Calculated properties

Within PET-MAD-S 1.6 (machine-learned potential), a neutral missing In atom in Al1 In2 P2 Sb1 [P$\bar{3}$m1, no. 164] (24-atom supercell, referenced to the pure elements) is found to have an E$_{f}$ of 0.9 eV.
Within PBE+D3(BJ), a 2D slab of CdI2-type SnSe$_{2}$ (1L) is found to have an E$_{form}$ of -0.3 eV per atom.
Within PBEsol, Al1 Ga1 O3 [Cm, no. 8] is found to have an atomic volume of 10 Å³/atom.
Within HSE06, a (11$\bar{2}$0)-oriented surface of As1 Ga1 In3 N3 [P3m1, no. 156] (d$_{slab}$ = 8.9 Å) is found to have an ionization potential of 4.4 eV.
Within PBEsol, Al3 In2 N9 Sc3 Y1 [P31m, no. 157] is found to have a reciprocal of the direction-averaged inverse hole effective mass of 0.773 mₑ and an energy relative to the composition-weighted average of ScInAlN$_{3}$ and ScYAlN$_{3}$ in their P3m1 forms of -14.49 meV atom⁻¹.
Within PBEsol, a (11$\bar{2}$0)-oriented surface of Al1 O3 Sc1 [R3c, no. 161] (d$_{slab}$ = 5.1 Å) is found to have an electron affinity (EA) of 2.8 eV.
Within PET-OMat-S (machine-learned potential), a (100)-oriented surface of ordered W$_{0.5}$Mo$_{0.5}$GeSi [C2/m, no. 12] (d$_{slab}$ = 4.0 Å) is found to have a surface energy σ of 1.6 J m⁻².
Within PBE, a (110)-oriented surface of chalcopyrite CdSnAs$_{2}$ [I$\bar{4}$2d, no. 122] (d$_{slab}$ = 4.3 Å) is found to have a calculated E$_{gap}$ of 1.1 eV. In experiments on bulk CdSnAs2 (I-42d), the band gap is 0.27 eV (300 K, reflectance spectra).
Within PBEsol, HfZr5N6 [P2/m] is found to have a density of states within about 0.4 eV of the Fermi energy of 0.313 states/eV per atom.
Within r2SCAN+D3(BJ), a 2D slab of Ge1 S1 Se1 [P3m1, no. 156] (thickness of 2 layers) is found to have an energy of cleavage of 0.3 J m⁻².
A (010)-oriented surface of m-HfO$_{2}$ (d$_{slab}$ = 7.8 Å) was studied in PBE, where its surface energy σ equals 2.4 J m⁻².
A (110)-cut slab of Mg1 N2 Ta1 (~9 Å slab cut parallel to the {100} planes of the cubic parent structure) was studied in PBEsol, where its length of lattice vector a equals 4.254 Å, its b lattice parameter equals 4.352 Å, its average distance from each atom to its closest neighbor equals 2.110 Å and its out-of-plane distance between the outermost atoms equals 6.662 Å.
Within LDA, a sheet of PbBrI [R3m] (3 layers) is found to have an energy of cleavage of 0.1 J m⁻².
Within LDA, a sheet of Ge8Te5Se3 is found to have a reciprocal of the direction-averaged inverse hole effective mass of 0.120 mₑ and an E$_{mix}$ (reference: GeTe and GeSe sheets of the same type) of 9.329 meV atom⁻¹.
Within PBEsol, P-site Ge in cubic TiP$_{2}$O$_{7}$ [Pa$\bar{3}$, no. 205] (1/8 substitution) is found to have a cell spin magnetic moment of 1 μB and a largest local magnetic moment (spin contribution) of 0.055 μB.
Within r2SCAN, a (0001)-oriented surface of dhcp Al [P6$_{3}$/mmc, no. 194] (d$_{slab}$ = 7.1 Å) is found to have a workfunction of 3.9 eV. In experiments on Al (phase not stated), the work function is 4.2 eV (value at 0 K).
Within HSE06, the (100) surface of HfSiSe [P4/nmm] (3.6 Å film) is found to have an electron affinity (EA) of 4.6 eV.
CdZn4Te5 [I-4m2] was studied in PBE, where its atomic volume equals 31 Å³/atom.
Within PBEsol, Al substituting for Ge in a sheet of GeSe (12.5% Al) is found to have a workfunction of 3.6 eV.
A 2D slab of S1 Se1 Sn1 was studied in PBEsol (remark: doubtful), where its electron affinity (EA) equals 5.3 eV.
A (100) film of TaMoGe2Si2 (about 8 Å thick (on the ordered crystal's own axes), with Ti for the outermost Ge) was studied in PBEsol, where its density of states within about 0.2 eV of the Fermi energy equals 0.675 states/eV per atom.
Within PBE, Al-site Ga in Al1 As3 In2 [I$\bar{4}$m2, no. 119] (1/5 substitution) is found to have an energy of substitution of 0.3 eV.
Within PBE, a neutral missing O atom (site 1 of 4) in As1 Cu1 H2 O4 [Pna2$_{1}$, no. 33] (32-atom supercell, referenced to the pure elements) is found to have an E$_{f}$ of 1.2 eV.
tetragonal WSi2 [I4/mmm] was studied in PET-MAD-S 1.6 (machine-learned potential), where its atomic volume equals 13 Å³/atom. In the lab, it shows a volume of 13.48 Å³/atom (diffraction).
Within PBEsol, a neutral missing Pt atom in Mg1 O2 Pt1 [R$\bar{3}$m, no. 166] (28-atom simulation cell) is found to have a density of states within about 0.4 eV of the Fermi energy of 0.811 states/eV per atom.
A (11$\bar{2}$0)-oriented surface of Ag1 Au1 I2 [R3m, no. 160] (d$_{slab}$ = 4.6 Å) was studied in PBEsol, where its average distance from each atom to its closest neighbor equals 2.674 Å, its slab thickness d between the centres of the outermost atoms equals 2.691 Å and its shortest nearest-neighbor distance equals 2.643 Å.
A (001)-oriented surface of Co1 Ni1 Si2 [P2$_{1}$, no. 4] (d$_{slab}$ = 4.4 Å) was studied in PBEsol, where its surface energy σ equals 1.6 J m⁻².
A neutral H interstitial in 6H-SiC [P63mc] (48-atom cell) was studied in PBE, where its maximum displacement of a host atom from its unrelaxed position equals 0.145 Å.
TaW2Ru9 [P-3m1] was studied in PET-OMat-S (machine-learned potential), where its C$_{44}$ equals 125.7 GPa and its highest Γ-point phonon frequency of the simulation cell equals 227.0 1/cm.
A (100)-oriented surface of Cd1 Ge1 Sr1 Te4 [P$\bar{4}$2m, no. 111] (d$_{slab}$ = 21.0 Å) was studied in PBE, where its ionization potential equals 5.3 eV.
ordered GaP$_{0.4}$As$_{0.4}$Sb$_{0.2}$ [Cm, no. 8] was studied in PBE0@PBE, where its calculated E$_{gap}$ equals 1.9 eV.
Within rev-vdW-DF2, a sheet of SnO [Pmn21] (1 layer) is found to have an ionization potential of 5.6 eV. As measured, SnO (P4/nmm) has an ionisation energy of 4.65 eV (film, p-type, measured in air, photoelectron spectroscopy in air).